{"formula": "CsYHgSe3", "sg": "Cmcm", "case": "-0.75% uniaxial strain parallel to [010]", "xc": "HSE06 hybrid DFT", "volume [Å^3/atom]": 32.0, "experimental value": "unstrained CsYHgSe3 (Cmcm): volume 30.65 Å³/atom (153 K, diffraction)"}
{"formula": "Ru4Co5Ni", "sg": "P-6m2", "xc": "MACE-MPA-0 (machine-learned potential)", "isotropic shear modulus μ (Hill approximation) [GPa]": 117.5, "VRH-averaged elastic modulus E [GPa]": 298.7, "elastic stiffness c11 [GPa]": 406.0, "elastic stiffness c12 [GPa]": 148.7, "elastic stiffness c13 [GPa]": 114.6, "elastic stiffness c33 [GPa]": 394.3}
{"formula": "C10H6Te2", "sg": "P-1", "xc": "rVV10", "m_e* [m₀]": 1.60}
{"formula": "Ba2Sc2O5", "sg": "P21/c", "xc": "HSE06 hybrid DFT", "calculated band gap [eV]": 4.74}
{"formula": "Cs2InBr4Cl", "sg": "I4mm", "xc": "CAM-B3LYP", "calculated band gap [eV]": 6.53}
{"formula": "LiAgIn2Se4", "sg": "Ama2", "xc": "SevenNet-0 (machine-learned potential)", "isotropic shear modulus μ (Hill approximation) [GPa]": 9.58, "VRH-averaged elastic modulus E [GPa]": 26.13, "maximum zone-centre vibrational frequency of the computational cell [cm^-1]": 327.9, "E − E(I-4 ordering) [meV per atom]": 33.80, "Hill-averaged Poisson ratio": 0.364, "longitudinal sound velocity v_l (polycrystalline) [km/s]": 3.034}
{"formula": "ZnSb2Te", "sg": "R3m", "xc": "PBEsol+D3", "softest optical mode frequency at q = 0 (negative if unstable) [cm^-1]": 37.26}
{"formula": "CuAuSn8", "sg": "C222", "case": "+1.6% biaxial strain parallel to (010), zero out-of-plane strain", "xc": "r2SCAN meta-GGA", "mean nearest-neighbour (NN) spacing [Å]": 2.817, "shortest Au–X distance (X in the first shell) [Å]": 2.912, "longest center-to-vertex distance in the Au coordination polyhedron [Å]": 2.927}
{"formula": "YNiAl4Ge2", "sg": "R-3m", "xc": "mBEEF", "density of states within about 0.2 eV of the Fermi energy [states/eV per atom]": 0.166}
{"formula": "BaMgAgGa", "sg": "R3m", "case": "+1.2% uniaxial strain parallel to [0001]", "xc": "r2SCAN meta-GGA", "density of states within about 0.2 eV of the Fermi energy [states/eV per atom]": 0.603, "average Fermi velocity [10⁵ m/s]": 3.705, "uniaxial normal stress (compression negative) [GPa]": 0.646}
{"formula": "CoAg6Al", "sg": "P4/mmm", "xc": "EAM (force field)", "θ_D from the mean sound velocity [K]": 266.6}
{"formula": "CsNa2Sb", "sg": "R-3m", "xc": "GGA-PBEsol", "volume [Å^3/atom]": 37.3}